Calculations on forsterite (Mg2SiO4) in Pnma with DFT (r2SCAN) yield a modulus of rigidity of 84 GPa and an E-modulus of 208 GPa. Measurements on it find a shear modulus of 81 GPa (forsterite) and a Young's modulus of 198 GPa (296 K, from the bulk modulus and Poisson's ratio measured by Chung).
With DFT-PBEsol, we obtain for VLaGe3 in P6_3/mmc a modulus of rigidity of 77 GPa and an E-modulus of 188 GPa.